| crystal | space group | system | observed | method | mean atomic volume [Å^3/atom] |
|---|---|---|---|---|---|
| moissanite-6H (SiC) | - | biaxially strained by +1% in the (0001) plane | unstrained SiC (6-layer polytype, P63mc): volume = 10.36 Å³/atom (diffraction) | GGA-PBE | 10.7 |
| MgTeO | R3 | - | - | GGA-PBE | 17.6 |
| SnSi3O8 | C2, no. 5 | 3 GPa | - | DFT-LDA | 11.7 |
| Ti3MoAl8 | Imm2, no. 44 | - | - | EAM (force field) | 17.1 |
| PdVGeSi | Pm, no. 6 | - | - | PET-OMat-S (machine-learned potential) | 15.2 |
| Ga7Te10 | R32 | at 6 GPa | Ga7Te10 (R32) at ambient pressure: volume = 31.10 Å³/atom (diffraction) | GGA-PBEsol | 26.4 |
| PtCoNi6 | P4/mmm, no. 123 | - | - | PET-OMat-S (machine-learned potential) | 11.5 |
| Rb2S3 | Cmc2_1, no. 36 | - | volume = 30.28 Å³/atom (diffraction) | PET-MAD-S 1.6 (machine-learned potential) | 30.6 |
| IrNiSi2 | Pmc21 | - | - | GGA-PBE | 13.4 |
| Ni8GeSi3 | Pm | - | - | PET-OMat-S (machine-learned potential) | 11.2 |
| RuNi2 | Amm2, no. 38 | - | - | MS2 | 11.5 |
| Ni3In2Bi2 | C2/m, no. 12 | - | - | MACE-MPA-0 (machine-learned potential) | 19.8 |
| InGaAl2N4 | Pm, no. 6 | uniaxially strained by +0.75% along [100] | - | PET-OMAD-S+D3(BJ) (machine-learned potential) | 11.7 |
| antiperovskite Ti3InN | - | uniaxially strained by +0.75% along [110] | - | r²SCAN | 14.7 |
| Ge2Si4C | Cm, no. 8 | - | - | PET-OMAD-S (machine-learned potential) | 17.4 |
| SnSi2 | Imma, no. 74 | - | - | GGA-PBE | 24.8 |